Relaxed structures from a DFT study of interstitial Ta in HfSiO4 (I41/amd)

They can include metastable forms and reference structures, such as a clean host or a free molecule. Learned potentials proposed many of the starting structures, and made any amorphous part.

A periodic cell (Hf16O64Si16Ta, net moment 1 μB), relaxed in HSE06 with forces of up to 0.23 eV/Å left:
97
Lattice="6.5812 -6.5812 5.9708 6.5812 6.5812 5.9708 -6.5812 -6.5812 5.9708" pbc="T T T"
Ta 1.637 0.224 1.493
O -1.252 -1.76 2.674
O 1.197 -1.604 2.671
Hf 3.278 1.588 3.649
Si -0.039 -1.655 3.734
O 3.362 -0.458 4.147
O 3.299 -2.882 4.172
O 0.046 -2.859 4.807
O -0.058 -0.419 4.784
Hf 0.056 -4.948 5.181
Si 3.299 -1.66 5.232
O -1.987 -4.784 5.503
O 2.08 -4.956 5.637
O 4.473 -4.923 5.608
O 2.059 1.59 5.577
O 4.492 1.62 5.634
O -4.413 -4.957 5.766
O 4.501 -1.654 6.316
O 2.072 -1.636 6.292
Si 3.286 -4.949 6.718
Si -3.046 -4.846 6.683
Hf -0.007 -1.656 6.711
Hf 6.578 -1.643 6.706
Si 3.258 1.618 6.675
Hf 6.483 4.893 6.671
O 0.011 -6.154 7.116
O -0.001 -3.729 7.133
O 6.44 -3.701 7.117
O 6.591 0.407 7.117
O 6.617 2.827 7.098
O 6.047 -6.156 7.283
O -2.768 -6.159 7.628
O 3.265 -6.155 7.801
O -3.163 -3.702 7.799
O 3.276 -3.73 7.785
O 3.265 0.418 7.775
O 3.235 2.83 7.761
Hf -3.205 -8.269 8.249
Hf 3.276 -8.24 8.192
Si -0.012 -4.949 8.2
Si 6.32 -4.845 8.234
Hf 3.283 -1.657 8.207
Si 6.599 1.627 8.178
O -1.15 -8.283 8.629
O 1.24 -8.233 8.628
O -1.224 -1.651 8.605
O 5.351 -1.667 8.642
O 7.775 -1.672 8.61
O 1.203 -1.635 8.626
O 7.684 -4.952 9.156
O 5.372 1.635 9.218
O 1.194 -4.956 9.28
O -1.199 -4.924 9.309
O 7.796 1.623 9.275
O 5.26 -4.786 9.413
Hf 3.314 1.644 9.644
Si 0.043 -8.267 9.715
Hf 3.218 -4.949 9.738
Si -0.022 -1.658 9.687
Si 6.574 -1.665 9.704
Hf 9.884 1.627 9.707
O 3.24 -9.458 10.105
O 3.291 -7.025 10.121
O 3.227 -2.859 10.111
O 9.809 -2.894 10.095
O 9.849 -0.462 10.113
O 3.335 -0.419 10.134
O -0.022 -2.88 10.748
O 0.047 -9.475 10.791
O 0.009 -7.043 10.777
O 6.617 -2.877 10.783
O -0.079 -0.455 10.775
O 6.566 -0.444 10.768
Si 3.283 -8.246 11.185
Hf -0.029 -4.955 11.181
Hf 6.543 -4.937 11.244
Si 3.315 -1.656 11.185
Si 9.815 -1.688 11.173
Hf -0.007 -11.568 11.263
O 2.06 -4.959 11.614
O 4.485 -4.946 11.67
O 4.506 -8.247 12.247
O 4.529 -1.763 12.243
O 2.081 -1.601 12.249
O 2.082 -8.255 12.278
O 8.618 -1.652 12.26
O 11.009 -1.703 12.259
Si 3.258 -4.955 12.711
Hf 6.581 -1.658 12.697
O 6.591 -6.163 13.114
O 6.622 -3.751 13.127
O 3.266 -6.175 13.772
O 3.239 -3.755 13.791
Hf 3.28 -8.226 14.182
Si 6.599 -4.962 14.212
O 5.366 -4.96 15.257
O 7.798 -4.989 15.311

A periodic cell (Hf16O64Si16Ta, charge -1), relaxed in HSE06 with forces of up to 0.12 eV/Å left:
97
Lattice="6.5812 -6.5812 5.9708 6.5812 6.5812 5.9708 -6.5812 -6.5812 5.9708" pbc="T T T"
O 0.481 0.476 1.18
O -1.198 -1.466 2.631
O 1.246 -1.699 2.651
Si 0.03 -1.615 3.714
Hf 3.459 1.632 3.734
O 3.339 -2.875 4.144
O 3.304 -0.443 4.138
O -0.03 -2.838 4.769
O 0.074 -0.406 4.78
Hf 0.006 -4.946 5.201
Si 3.318 -1.661 5.21
O 2.073 -4.926 5.544
O 4.756 -5.063 5.623
O -4.394 -4.895 5.592
O -2.042 -4.87 5.578
O 4.548 1.62 5.63
O 2.128 1.642 5.688
O 4.534 -1.663 6.281
O 2.101 -1.649 6.276
Si -3.205 -4.933 6.698
Hf 0.041 -1.694 6.715
Hf 6.625 -1.611 6.695
Si 3.353 1.626 6.732
Hf 6.691 4.935 6.667
O -0.308 -6.141 7.022
Si 2.807 -5.243 6.964
O 0.123 -3.765 7.117
O 6.796 -3.666 7.1
O 6.624 0.427 7.142
O 6.601 2.87 7.145
Ta 4.853 -6.241 7.35
O -3.25 -6.16 7.756
O 3.13 -3.767 7.761
O -3.191 -3.734 7.795
O 3.356 0.405 7.792
O 3.407 2.847 7.792
O 1.725 -5.872 8.044
Hf -3.268 -8.253 8.182
Si 0.219 -5.016 8.218
Si 6.904 -4.838 8.181
Hf 3.32 -1.721 8.177
Si 6.659 1.645 8.201
Hf 3.15 -8.227 8.257
O 1.12 -8.332 8.594
O -1.251 -8.209 8.636
O 5.42 -1.673 8.571
O 7.851 -1.652 8.633
O -1.161 -1.647 8.601
O 1.251 -1.647 8.629
O 5.487 -5.031 9.012
O 7.881 1.645 9.242
O -1.098 -5.047 9.26
O 5.442 1.635 9.272
O 7.95 -4.825 9.371
Hf 3.178 -4.947 9.641
O 1.133 -4.408 9.556
Si -0.041 -8.207 9.7
Si 6.612 -1.666 9.669
Si 0.034 -1.636 9.696
Hf 3.368 1.641 9.682
Hf 9.964 1.635 9.749
O 3.321 -9.434 10.116
O 3.18 -7.024 10.125
O 3.42 -2.864 10.069
O 9.966 -2.859 10.15
O 3.346 -0.44 10.109
O 9.903 -0.448 10.111
O 6.562 -2.886 10.728
O 6.61 -0.452 10.733
O 0.116 -0.4 10.742
O -0.003 -9.406 10.775
O 0.066 -6.986 10.756
O -0.128 -2.769 10.842
Hf 0.128 -11.472 11.103
Si 3.31 -8.228 11.196
Hf 0.047 -4.87 11.214
Hf 6.656 -4.935 11.215
Si 3.357 -1.672 11.151
Si 9.884 -1.632 11.212
O 4.558 -4.976 11.538
O 2.113 -4.981 11.695
O 4.547 -8.21 12.242
O 2.15 -1.721 12.227
O 8.642 -1.692 12.248
O 2.126 -8.243 12.298
O 4.535 -1.686 12.252
O 11.118 -1.587 12.292
Si 3.387 -4.962 12.678
Hf 6.557 -1.598 12.66
O 6.594 -3.732 13.05
O 6.644 -6.163 13.087
O 3.414 -6.165 13.772
O 3.396 -3.742 13.752
Si 6.64 -4.93 14.135
Hf 3.34 -8.226 14.182
O 5.448 -4.914 15.217
O 7.87 -4.892 15.194

A periodic cell (Hf16O64Si16Ta, charge -2, net moment 1 μB), relaxed in HSE06 with forces of up to 0.23 eV/Å left:
97
Lattice="6.5812 -6.5812 5.9708 6.5812 6.5812 5.9708 -6.5812 -6.5812 5.9708" pbc="T T T"
O 1.221 -1.642 2.633
O -1.186 -1.592 2.657
Hf 3.349 1.679 3.649
Si 0.038 -1.652 3.735
O 3.337 -2.889 4.038
O 3.287 -0.274 4.056
O -0.03 -2.9 4.766
O 0.021 -0.414 4.787
Hf 0.067 -4.977 5.183
Si 3.04 -2.086 5.433
O 2.104 -5.257 5.524
O -4.498 -4.896 5.604
O -2.064 -4.942 5.571
O 4.486 -4.84 5.623
O 4.587 1.819 5.588
O 2.131 2.103 5.673
Ta 1.966 -0.092 5.898
O 4.519 -1.835 6.251
O 2.406 -3.2 6.505
Si -3.265 -4.896 6.651
Si 3.23 -4.716 6.714
Hf 0.027 -1.792 6.74
Hf 6.527 -1.643 6.68
Si 3.42 1.904 6.68
Hf 6.607 4.955 6.712
O 0.034 -6.215 7.134
O 6.6 -6.126 7.1
O -0.055 -3.842 7.08
O 6.611 -3.716 7.132
O 6.578 0.455 7.07
O 6.598 2.884 7.127
O 3.301 0.559 7.619
O -3.249 -6.098 7.717
O -3.235 -3.682 7.723
O 3.204 -6.05 7.752
O 3.429 2.997 7.841
O 3.815 -3.812 8.06
Hf 3.28 -1.748 8.114
Hf 3.308 -8.084 8.192
Si 0.044 -4.999 8.19
Si 6.616 -4.933 8.198
Si 6.587 1.648 8.166
Hf -3.269 -8.151 8.259
O -1.187 -8.223 8.6
O 1.236 -8.239 8.604
O 1.218 -1.807 8.637
O -1.195 -1.648 8.621
O 7.808 -1.622 8.609
O 5.384 -1.545 8.572
O 7.852 -4.876 9.242
O 5.379 1.612 9.235
O 7.803 1.645 9.226
O 5.473 -5.07 9.333
O -1.156 -4.95 9.262
O 1.26 -4.901 9.254
Si 0.018 -8.229 9.675
Hf 3.377 -4.909 9.71
Si 0.013 -1.658 9.695
Si 6.575 -1.611 9.652
Hf 9.881 1.629 9.678
Hf 3.316 1.682 9.681
O 9.952 -0.429 10.048
O 3.31 -9.418 10.141
O 3.292 -6.998 10.093
O 9.935 -2.792 10.06
O 3.267 -0.407 10.052
O 3.26 -2.861 10.212
O 0.031 -9.444 10.743
O 0.011 -7.01 10.74
O 6.537 -2.817 10.728
O 0.036 -0.415 10.737
O 6.566 -0.427 10.749
O -0.002 -2.838 10.803
Hf -0.024 -11.5 11.188
Si 3.291 -8.197 11.192
Hf 0.051 -4.923 11.156
Hf 6.59 -4.877 11.153
Si 3.285 -1.583 11.181
Si 9.897 -1.602 11.158
O 2.084 -4.932 11.616
O 4.521 -4.948 11.615
O 4.512 -1.57 12.249
O 8.673 -1.626 12.222
O 2.069 -8.192 12.251
O 4.503 -8.148 12.26
O 2.081 -1.552 12.271
O 11.099 -1.567 12.254
Hf 6.581 -1.655 12.648
Si 3.302 -4.894 12.675
O 6.716 -6.169 13.116
O 6.537 -3.718 13.097
O 3.302 -6.11 13.746
O 3.307 -3.671 13.714
Hf 3.309 -8.193 14.151
Si 6.614 -4.928 14.167
O 5.401 -4.972 15.233
O 7.833 -4.882 15.22

A periodic cell (Hf16O64Si16Ta, charge -3), relaxed in HSE06 with forces of up to 0.14 eV/Å left:
97
Lattice="6.5812 -6.5812 5.9708 6.5812 6.5812 5.9708 -6.5812 -6.5812 5.9708" pbc="T T T"
O 1.173 -1.873 2.72
O -1.287 -1.796 2.724
Si -0.054 -1.71 3.745
Hf 3.195 1.697 3.93
O 3.308 -2.827 4.13
O 3.265 -0.404 4.1
O -0.054 -0.453 4.759
O 0.018 -2.873 4.864
Hf 0.207 -4.937 5.225
Si 3.29 -1.615 5.189
O 4.548 -4.962 5.41
O -4.488 -4.856 5.513
O -1.933 -4.804 5.512
O 2.234 -4.932 5.624
O 2.059 1.658 5.748
O 4.489 1.628 5.784
O 4.498 -1.646 6.281
O 2.082 -1.529 6.263
Hf 0.035 -1.655 6.706
Hf 6.576 -1.646 6.697
Si 3.513 -4.894 6.771
Si 3.27 1.65 6.827
Hf 6.692 5.026 6.784
O 0.206 -6.167 7.094
Si -2.199 -4.89 7.102
O 6.594 -3.82 7.116
O 6.617 2.853 7.122
O 0.273 -3.639 7.157
O 6.617 0.401 7.162
O -3.039 -6.277 7.416
Ta -4.968 -5.371 7.43
O 6.278 -6.285 7.601
O 3.088 -6.163 7.833
Si 5.477 -4.871 7.836
O -3.314 -3.835 7.817
O 3.002 -3.632 7.762
O 3.274 2.884 7.848
O 3.288 0.422 7.862
Hf -3.378 -8.189 8.141
Hf 3.278 -8.2 8.223
Si -0.225 -4.9 8.154
Hf 3.252 -1.653 8.217
Si 6.6 1.652 8.202
O 1.2 -8.247 8.635
O -1.228 -8.141 8.595
O -1.213 -1.654 8.64
O 5.372 -1.698 8.599
O 7.8 -1.69 8.599
O 1.204 -1.53 8.653
O 5.388 1.648 9.245
O 1.055 -4.931 9.3
O 7.821 1.642 9.286
O 7.802 -4.907 9.403
O 5.22 -4.758 9.425
O -1.257 -4.951 9.519
Si -0.03 -8.173 9.678
Hf 3.083 -4.933 9.697
Si 6.59 -1.66 9.677
Si -0.002 -1.617 9.731
Hf 9.919 1.666 9.684
Hf 3.332 1.662 9.785
O 3.256 -9.416 10.123
O 3.274 -2.87 10.057
O 9.861 -0.438 10.082
O 3.272 -7.001 10.171
O 9.908 -2.82 10.153
O 3.33 -0.449 10.168
O -0.035 -9.391 10.749
O 6.608 -0.422 10.722
O 0.008 -7.009 10.809
O -0.009 -2.827 10.789
O 6.631 -2.838 10.767
O 0.021 -0.405 10.814
Hf 0.114 -11.465 11.001
Hf 6.542 -4.924 11.106
Si 3.284 -8.241 11.214
Hf -0.04 -4.899 11.217
Si 3.347 -1.71 11.179
Si 9.909 -1.595 11.219
O 2.055 -4.945 11.608
O 4.488 -4.941 11.652
O 2.138 -1.905 12.216
O 4.584 -1.771 12.2
O 2.072 -8.27 12.29
O 4.496 -8.286 12.298
O 8.678 -1.667 12.261
O 11.104 -1.551 12.3
Si 3.275 -4.942 12.692
Hf 6.609 -1.622 12.668
O 6.589 -6.16 13.027
O 6.598 -3.7 13.044
O 3.248 -6.191 13.731
O 3.271 -3.742 13.774
Si 6.6 -4.934 14.068
Hf 3.293 -8.236 14.195
O 5.372 -4.966 15.098
O 7.818 -4.925 15.138

A periodic cell (Hf16O64Si16Ta, charge -4, net moment 1 μB), relaxed in HSE06 with forces of up to 0.26 eV/Å left:
97
Lattice="6.5812 -6.5812 5.9708 6.5812 6.5812 5.9708 -6.5812 -6.5812 5.9708" pbc="T T T"
O 1.118 -1.694 2.606
O -1.6 -2.472 3.409
Si -0.201 -1.679 3.64
Hf 3.287 1.684 3.981
O 3.268 -2.797 4.086
O 3.29 -0.412 4.149
O 0.296 -2.826 4.828
O -0.08 -0.47 4.759
Hf 0.237 -4.884 5.225
Si 3.308 -1.633 5.207
O 4.553 -4.728 5.376
O -4.558 -5.068 5.468
O 2.286 -5.003 5.632
O -1.985 -4.827 5.55
O 2.078 1.662 5.758
O 4.492 1.681 5.786
O 2.142 -1.556 6.311
O 4.535 -1.636 6.255
Hf 0.067 -1.663 6.613
Hf 6.615 -1.622 6.638
Hf 6.661 5.127 6.615
Si 3.648 -5 6.782
Si 3.274 1.665 6.846
O 6.859 -3.583 6.883
O 0.179 -6.139 7.08
Si -2.278 -4.873 7.144
O 0.25 -3.663 7.108
O 6.643 0.482 7.123
O 6.569 2.924 7.146
Ta 7.977 -5.126 7.407
O -3.277 -6.127 7.746
O -3.344 -3.741 7.787
O 3.271 -3.696 7.773
O 3.328 0.422 7.846
O 3.012 -6.167 7.86
Si 5.653 -5.552 7.883
O 3.266 2.888 7.872
Si -0.232 -4.895 8.147
Hf -3.333 -8.218 8.202
Hf 3.323 -1.66 8.204
Si 6.592 1.691 8.206
Hf 3.414 -8.194 8.31
O 5.512 -7.213 8.265
O 1.215 -8.175 8.543
O -1.23 -8.069 8.575
O -1.181 -1.698 8.567
O 1.251 -1.573 8.611
O 5.418 -1.644 8.567
O 7.853 -1.634 8.636
O 1.068 -4.866 9.279
O 5.423 1.535 9.288
O 7.845 1.68 9.261
O 5.226 -4.923 9.4
O 7.917 -4.934 9.437
O -1.224 -4.918 9.539
Si 0.016 -8.104 9.613
Si 0.021 -1.623 9.646
Hf 3.138 -4.931 9.675
Si 6.612 -1.634 9.662
Hf 9.913 1.675 9.692
Hf 3.315 1.707 9.8
O 3.292 -2.846 10.107
O 9.937 -2.827 10.123
O 3.369 -0.433 10.106
O 9.964 -0.43 10.086
O 2.809 -9.461 10.236
O 3.304 -7.014 10.171
O -0.061 -9.334 10.626
O 6.575 -2.842 10.724
O -0.047 -0.386 10.688
O 6.643 -0.421 10.738
O 0.06 -6.951 10.758
O 0.047 -2.789 10.767
Hf 0.046 -11.401 10.938
Hf 6.533 -4.944 11.068
Si 3.265 -8.27 11.2
Hf 0.004 -4.867 11.228
Si 3.352 -1.631 11.173
Si 9.918 -1.616 11.194
O 2.074 -4.898 11.607
O 4.495 -4.904 11.648
O 4.514 -8.362 12.239
O 2.134 -1.654 12.239
O 8.682 -1.678 12.2
O 2.12 -8.078 12.333
O 4.544 -1.624 12.255
O 11.12 -1.64 12.268
Hf 6.654 -1.592 12.635
Si 3.29 -4.914 12.684
O 6.578 -6.155 12.992
O 6.574 -3.683 13.01
O 3.299 -6.135 13.745
O 3.267 -3.685 13.738
Si 6.596 -4.923 14.028
Hf 3.315 -8.201 14.161
O 5.359 -4.929 15.055
O 7.812 -4.942 15.079

A periodic cell (Hf16O64Si16Ta, charge -5), relaxed in HSE06 with forces of up to 0.16 eV/Å left:
97
Lattice="6.5812 -6.5812 5.9708 6.5812 6.5812 5.9708 -6.5812 -6.5812 5.9708" pbc="T T T"
Ta 1.411 1.38 1.419
O 1.062 -1.877 2.643
O -1.652 -2.476 3.452
Si -0.233 -1.713 3.658
Hf 3.285 1.699 3.963
O 3.255 -2.786 4.086
O 3.242 -0.396 4.148
O -0.073 -0.485 4.761
O 0.251 -2.846 4.865
Hf 0.247 -4.892 5.229
Si 3.296 -1.622 5.2
O 4.559 -4.721 5.375
O -4.541 -5.083 5.464
O 2.291 -5.008 5.634
O -1.976 -4.814 5.554
O 2.074 1.671 5.754
O 4.487 1.669 5.772
O 4.526 -1.619 6.245
O 2.133 -1.554 6.311
Hf 0.063 -1.664 6.626
Hf 6.612 -1.653 6.624
Hf 6.719 5.226 6.654
Si 3.661 -5.003 6.785
Si 3.274 1.668 6.838
O 6.849 -3.599 6.864
O 0.182 -6.132 7.08
O 0.297 -3.654 7.127
O 6.653 0.452 7.128
O 6.548 2.888 7.128
Si -2.25 -4.834 7.151
O -3.205 -6.096 7.767
O -3.332 -3.73 7.804
O 3.279 -3.692 7.764
O 3.325 0.426 7.841
O 3.005 -6.162 7.869
Si 5.676 -5.562 7.876
O 3.27 2.896 7.86
Hf -3.435 -8.157 8.186
Si -0.212 -4.879 8.151
Hf 3.325 -1.658 8.194
Si 6.593 1.673 8.2
Hf 3.409 -8.187 8.299
O 5.507 -7.227 8.3
O 1.203 -8.169 8.541
O -1.252 -8.053 8.563
O -1.178 -1.688 8.565
O 5.421 -1.651 8.561
O 1.258 -1.569 8.611
O 7.86 -1.646 8.644
O 1.082 -4.868 9.284
O 5.423 1.525 9.286
O 7.844 1.667 9.265
O 5.235 -4.93 9.398
O 7.922 -4.914 9.431
O -1.218 -4.915 9.535
Si -0.011 -8.089 9.601
Hf 3.147 -4.936 9.677
Si 0.027 -1.621 9.653
Si 6.614 -1.641 9.661
Hf 9.918 1.698 9.685
Hf 3.32 1.713 9.8
O 3.324 -2.855 10.079
O 9.952 -2.816 10.138
O 3.363 -0.441 10.099
O 9.96 -0.417 10.081
O 2.768 -9.468 10.246
O 3.295 -7.018 10.173
O -0.08 -9.32 10.617
O 6.569 -2.847 10.724
O -0.03 -0.369 10.671
O 6.642 -0.425 10.735
O 0.055 -6.943 10.752
O 0.051 -2.792 10.756
Hf 0.058 -11.387 10.961
Hf 6.543 -4.949 11.059
Si 3.26 -8.28 11.197
Hf 0.005 -4.856 11.238
Si 3.366 -1.65 11.157
Si 9.925 -1.595 11.203
O 2.082 -4.897 11.605
O 4.5 -4.898 11.647
O 4.509 -8.364 12.243
O 2.146 -1.758 12.204
O 8.677 -1.67 12.199
O 4.556 -1.611 12.232
O 2.12 -8.079 12.337
O 11.121 -1.585 12.28
Hf 6.637 -1.591 12.64
Si 3.294 -4.897 12.688
O 6.583 -6.152 12.993
O 6.577 -3.679 13.011
O 3.303 -6.127 13.74
O 3.27 -3.674 13.745
Si 6.599 -4.919 14.031
Hf 3.313 -8.192 14.165
O 5.359 -4.928 15.053
O 7.82 -4.932 15.075

A periodic cell (Hf16O64Si16Ta, charge -3, net moment 2 μB), relaxed in HSE06 with forces of up to 0.11 eV/Å left:
97
Lattice="6.5812 -6.5812 5.9708 6.5812 6.5812 5.9708 -6.5812 -6.5812 5.9708" pbc="T T T"
Ta 1.64 1.228 1.489
O -1.275 -1.809 2.702
O 1.186 -1.78 2.666
Si -0.034 -1.677 3.716
Hf 3.154 1.668 3.933
O 3.306 -2.833 4.136
O 3.324 -0.421 4.131
O 0.069 -2.853 4.827
O -0.06 -0.44 4.752
Hf 0.217 -4.921 5.217
Si 3.308 -1.633 5.211
O 4.562 -4.963 5.411
O -4.472 -4.837 5.484
O -1.908 -4.746 5.493
O 2.248 -4.932 5.63
O 2.054 1.639 5.768
O 4.497 1.62 5.796
O 4.511 -1.682 6.303
O 2.093 -1.537 6.274
Hf 0.038 -1.655 6.686
Hf 6.581 -1.659 6.71
Hf 6.618 4.991 6.745
Si 3.535 -4.906 6.775
Si 3.276 1.64 6.832
O 0.192 -6.17 7.095
Si -2.207 -4.892 7.072
O 6.615 -3.834 7.138
O 0.265 -3.647 7.138
O 6.614 2.854 7.118
O 6.624 0.397 7.16
O -3.034 -6.304 7.279
O 6.322 -6.308 7.67
O 3.097 -6.17 7.831
O -3.327 -3.836 7.787
O 3.028 -3.647 7.785
O 3.275 2.88 7.847
Si 5.498 -4.893 7.855
O 3.298 0.412 7.867
Si -0.243 -4.904 8.15
Hf -3.326 -8.18 8.179
Hf 3.272 -8.204 8.226
Hf 3.253 -1.656 8.238
Si 6.606 1.649 8.197
O 1.203 -8.253 8.636
O -1.215 -8.157 8.609
O -1.22 -1.685 8.62
O 5.37 -1.7 8.612
O 7.796 -1.686 8.605
O 1.198 -1.537 8.649
O 5.398 1.645 9.24
O 1.044 -4.93 9.294
O 7.83 1.649 9.278
O 7.766 -4.836 9.441
O 5.198 -4.736 9.434
O -1.27 -4.961 9.514
Si -0.015 -8.192 9.691
Hf 3.074 -4.921 9.707
Si 6.587 -1.65 9.686
Si -0.018 -1.633 9.712
Hf 9.926 1.66 9.688
Hf 3.336 1.671 9.785
O 3.26 -9.398 10.108
O 3.221 -2.853 10.098
O 9.897 -2.829 10.137
O 9.859 -0.444 10.079
O 3.267 -6.991 10.169
O 3.349 -0.44 10.172
O 6.607 -0.409 10.726
O -0.024 -9.409 10.76
O 0.013 -7.024 10.815
O -0.014 -2.833 10.788
O 6.613 -2.816 10.788
O -0.036 -0.421 10.791
Hf 0.139 -11.494 10.993
Hf 6.537 -4.909 11.109
Si 3.285 -8.232 11.209
Hf -0.053 -4.919 11.209
Si 3.324 -1.678 11.208
Si 9.888 -1.611 11.205
O 2.043 -4.934 11.617
O 4.475 -4.939 11.656
O 4.565 -1.803 12.223
O 2.076 -8.267 12.29
O 4.501 -8.283 12.284
O 2.107 -1.78 12.26
O 8.669 -1.671 12.26
O 11.087 -1.573 12.287
Si 3.267 -4.936 12.697
Hf 6.602 -1.622 12.669
O 6.576 -6.169 13.027
O 6.597 -3.702 13.047
O 3.248 -6.187 13.735
O 3.261 -3.73 13.776
Si 6.597 -4.942 14.064
Hf 3.291 -8.242 14.186
O 5.373 -4.962 15.097
O 7.819 -4.942 15.127

A periodic cell (Hf16O64Si16Ta, charge -3), relaxed in HSE06 with forces of up to 0.14 eV/Å left:
97
Lattice="6.5812 -6.5812 5.9708 6.5812 6.5812 5.9708 -6.5812 -6.5812 5.9708" pbc="T T T"
Ta 1.635 1.209 1.483
O 1.168 -1.884 2.715
O -1.291 -1.8 2.726
Si -0.054 -1.708 3.742
Hf 3.186 1.702 3.933
O 3.305 -2.826 4.131
O 3.271 -0.406 4.1
O -0.053 -0.449 4.754
O 0.025 -2.868 4.865
Hf 0.211 -4.934 5.229
Si 3.291 -1.616 5.189
O 4.55 -4.956 5.408
O -4.493 -4.873 5.514
O -1.929 -4.774 5.508
O 2.24 -4.933 5.626
O 4.49 1.629 5.789
O 2.056 1.653 5.753
O 4.499 -1.652 6.282
O 2.086 -1.528 6.266
Hf 0.037 -1.654 6.704
Hf 6.577 -1.649 6.699
Si 3.519 -4.899 6.771
Si 3.269 1.649 6.828
Hf 6.682 5.001 6.789
O 0.203 -6.165 7.093
Si -2.198 -4.884 7.095
O 6.598 -3.827 7.115
O 6.614 2.844 7.119
O 0.279 -3.639 7.157
O 6.618 0.399 7.161
O -3.024 -6.287 7.357
O 6.303 -6.292 7.598
O 3.087 -6.164 7.833
Si 5.486 -4.882 7.834
O -3.311 -3.831 7.813
O 3.011 -3.637 7.765
O 3.291 0.422 7.864
O 3.271 2.881 7.851
Hf -3.387 -8.175 8.136
Hf 3.271 -8.201 8.226
Si -0.229 -4.899 8.153
Hf 3.254 -1.654 8.22
Si 6.602 1.647 8.202
O 1.196 -8.247 8.632
O -1.229 -8.138 8.595
O -1.209 -1.656 8.64
O 5.375 -1.699 8.599
O 7.8 -1.684 8.602
O 1.204 -1.529 8.656
O 5.39 1.646 9.243
O 1.051 -4.931 9.299
O 7.821 1.638 9.287
O 7.793 -4.885 9.409
O 5.219 -4.762 9.421
O -1.258 -4.955 9.518
Si -0.032 -8.174 9.676
Hf 3.081 -4.933 9.695
Si 6.589 -1.659 9.679
Si -0.001 -1.617 9.733
Hf 9.919 1.67 9.685
Hf 3.334 1.662 9.789
O 3.245 -9.416 10.126
O 3.266 -2.868 10.059
O 9.866 -0.436 10.084
O 3.271 -7.002 10.171
O 9.907 -2.813 10.15
O 3.34 -0.449 10.171
O -0.033 -9.391 10.748
O 6.602 -0.422 10.724
O 0.006 -7.014 10.81
O -0.013 -2.826 10.792
O 6.629 -2.835 10.769
O 0.017 -0.408 10.821
Hf 0.111 -11.461 10.995
Hf 6.539 -4.921 11.104
Si 3.283 -8.24 11.215
Hf -0.045 -4.907 11.212
Si 3.345 -1.709 11.181
Si 9.906 -1.592 11.22
O 2.053 -4.945 11.608
O 4.484 -4.938 11.653
O 2.128 -1.89 12.211
O 4.582 -1.792 12.2
O 2.073 -8.265 12.292
O 4.496 -8.283 12.297
O 8.677 -1.666 12.263
O 11.102 -1.553 12.301
Si 3.272 -4.938 12.693
Hf 6.605 -1.62 12.668
O 6.583 -6.16 13.029
O 6.601 -3.702 13.043
O 3.253 -6.185 13.734
O 3.262 -3.741 13.776
Si 6.603 -4.934 14.067
Hf 3.294 -8.233 14.196
O 5.38 -4.955 15.102
O 7.818 -4.929 15.139

A periodic cell (Hf16O64Si16Ta, charge +5), relaxed in DD-RSH-CAM with forces of up to 0.14 eV/Å left:
97
Lattice="6.5812 -6.5812 5.9708 6.5812 6.5812 5.9708 -6.5812 -6.5812 5.9708" pbc="T T T"
O -1.181 -1.764 2.639
O 1.229 -1.845 2.59
Si 0.116 -1.825 3.701
Hf 3.362 1.601 3.735
O 3.27 -2.888 4.147
O 3.258 -0.477 4.122
O -0.146 -0.288 4.28
O 0.047 -2.82 4.901
Hf 0.007 -4.959 5.237
Si 3.26 -1.673 5.202
O -4.5 -5.002 5.638
O -2.08 -4.924 5.645
O 4.541 -4.888 5.633
O 4.512 1.565 5.648
O 2.102 -5.007 5.675
O 2.099 1.584 5.669
O 4.469 -1.682 6.278
O 2.041 -1.611 6.269
Hf 6.54 -1.629 6.545
Hf 6.653 4.73 6.591
Si -3.295 -4.956 6.716
Si 3.329 -4.847 6.673
Si 3.312 1.554 6.715
Hf 0.018 -1.747 6.826
O 6.69 -3.717 6.982
O -0.006 -6.173 7.115
O 6.551 2.742 7.101
O 6.441 -6.336 7.193
O 0.018 -3.774 7.167
O 6.628 0.338 7.184
O -3.284 -6.147 7.805
O 3.618 -6.096 7.799
O -3.329 -3.726 7.766
O 3.21 -3.732 7.819
O 3.322 0.394 7.808
O 3.292 2.763 7.791
Hf 3.142 -8.465 8.131
Hf -3.268 -8.249 8.202
Si -0.016 -4.996 8.206
Hf 3.267 -1.617 8.188
Si 6.595 1.575 8.228
Si 7.005 -3.806 8.515
O -1.206 -8.253 8.587
O 1.197 -8.197 8.605
Ta 5.37 -6.34 8.61
O -1.19 -1.692 8.632
O 1.203 -1.672 8.633
O 5.322 -1.68 8.627
O 7.604 -2.212 8.707
O 5.541 -4.529 9.178
O -1.189 -4.968 9.295
O 1.193 -5.04 9.285
O 7.797 1.643 9.298
O 5.394 1.65 9.302
O 7.88 -4.79 9.36
Si -0.023 -8.258 9.658
Si 0.011 -1.682 9.711
Hf 3.312 1.615 9.74
Hf 9.885 1.624 9.676
Hf 3.083 -4.737 9.826
Si 6.427 -1.637 9.771
O 3.567 -6.966 10.014
O 3.258 -9.392 10.092
O 9.925 -2.891 10.11
O 3.255 -2.793 10.14
O 9.82 -0.495 10.077
O 3.31 -0.422 10.11
O 0.002 -9.461 10.707
O -0.031 -7.055 10.74
O 0.04 -2.931 10.74
O 6.618 -0.424 10.748
O 6.469 -2.844 10.847
O 0.003 -0.507 10.798
Hf 0.032 -11.548 11.128
Si 3.355 -8.178 11.165
Hf -0.039 -5.008 11.207
Si 9.876 -1.685 11.174
Si 3.297 -1.582 11.209
Hf 6.651 -4.868 11.328
O 2.077 -4.938 11.636
O 4.495 -4.932 11.556
O 4.558 -8.217 12.247
O 2.123 -8.135 12.231
O 8.653 -1.701 12.256
O 11.06 -1.695 12.288
O 2.094 -1.639 12.265
O 4.505 -1.613 12.261
Si 3.329 -4.961 12.695
Hf 6.545 -1.642 12.706
O 6.585 -6.183 13.034
O 6.621 -3.768 13.136
O 3.309 -6.175 13.753
O 3.342 -3.756 13.756
Hf 3.38 -8.255 14.164
Si 6.599 -5.011 14.178
O 5.398 -5.027 15.245
O 7.804 -5.004 15.246
